Simulation summary

Within PBE, hexagonal Mg$_2$Ni (at a pressure of 20 GPa) is found to have a ΔV/V$_0$ of -18.16 %.
Experimentally, BiPO4 (phase not stated) has a band gap of 3.7 eV. bismuth phosphate (BiPO$_4$) in Cmmm was studied in HSEsol, where its computed energy gap equals 0.00 eV.
When unstrained GaN (P63mc) is measured, the shear modulus is 123 GPa (isotropic average of measured elastic constants) and the C12 is 145 GPa (298 K). When unstrained GaN (hexagonal, P63mc) is measured, the Young's modulus is 305 GPa (Voigt average of measured single-crystal stiffnesses). When unstrained GaN (wurtzite, P63mc) is measured, the C11 is 377 GPa (single crystal, 300 K, ultrasound resonance), the C13 is 108 GPa and the C33 is 398 GPa. wurtzite gallium nitride (at the lattice parameters of AlN) was studied in MACE-MPA-0 (machine-learned potential), where its isotropic shear modulus μ (Hill approximation) equals 93.57 GPa, its E$_{Hill}$ equals 246.7 GPa, its elastic constant C$_{11}$ equals 381.2 GPa, its elastic constant C$_{12}$ equals 188.8 GPa, its elastic constant C$_{13}$ equals 135.6 GPa and its elastic constant C$_{33}$ equals 359.7 GPa.
LaAg$_2$ in Imma (ε$_{biax}$ = +3% in the (010) plane) was studied in MACE-MPA-0 (machine-learned potential), where its total energy per atom referenced to zero strain equals 12.48 meV/atom and its mean in-plane normal stress in the tension-positive convention equals 2.573 GPa.
Within AM05, KSrNbSbO$_6$ in F$\bar{4}$3m is found to have a near-Fermi-level density of states (DOS, window half-width ≈ 0.2 eV) of 0.161 states/eV per atom.
HfPt$_2$NiSi$_4$ in Pm was studied in LAK, where its near-Fermi-level density of states (DOS, window half-width ≈ 0.2 eV) equals 0.372 states/eV per atom.
cesium zirconium iodide (Cs$_2$ZrI$_6$) in Fm$\bar{3}$m (ε$_{biax}$ = -1.6% in the (001) plane) was studied in AM05, where its computed energy gap equals 1.57 eV.
Within PBE, PtCoSi in F$\bar{4}$3m is found to have an elastic constant C$_{44}$ of 55.80 GPa, a Poisson's ratio (Voigt–Reuss–Hill average) of 0.338, a polycrystalline longitudinal sound velocity of 5.157 km/s, a polycrystalline transverse sound velocity of 2.552 km/s and a Debye temperature from elastic wave velocities of 354.4 K.
Within rev-vdW-DF2, CdSnSTe in Amm2 is found to have a V/N of 26.8 Å³ per atom.
Measurements on Sn (I41/amd) find a volume of 27.05 Å³/atom (diffraction). Within PBEsol, Sn in I4/mmm is found to have a V/N of 37.0 Å³ per atom.
Within SevenNet-0 (machine-learned potential), Zr$_2$VC in P6$_3$/mmc is found to have a formation energy per atom of -0.16 eV/atom.
Within r2SCAN, WMo in Amm2 (+1.5% axial strain along [010] at fixed cross-section) is found to have a near-Fermi-level density of states (DOS, window half-width ≈ 0.2 eV) of 0.467 states/eV per atom.
WMoSTe3 in P3m1 (+2.4% biaxial strain in the (0001) plane, other dimensions held) was studied in rev-vdW-DF2, where its average distance from each atom to its closest neighbor equals 2.653 Å, its minimum first-shell distance around Mo equals 2.479 Å and its maximum first-shell bond length around molybdenum equals 2.750 Å.
Rh$_2$NiCu$_2$Al$_5$ in C2/m (-0.8% [010] uniaxial strain) was studied in PBEsol, where its cell length a equals 11.57 Å, its b-axis length equals 3.975 Å, its unit-cell edge length c equals 6.997 Å, its mass density equals 6.399 g cm⁻³, its average distance from each atom to its closest neighbor equals 2.451 Å and its minimum first-shell distance around Rh equals 2.503 Å.
W3MoTeSe7 in Pm (+3% biaxial strain in the (001) plane) was studied in MACE-MPA-0+D3(BJ) (machine-learned potential), where its V/N equals 22.0 Å³ per atom.
BaCaTi$_2$O$_6$ in R3m was studied in rigid-ion Morse (force field) (remark: doubtful), where its wavenumber of the lowest-lying optical phonon at the Brillouin zone centre (negative if imaginary) equals 45.17 1/cm.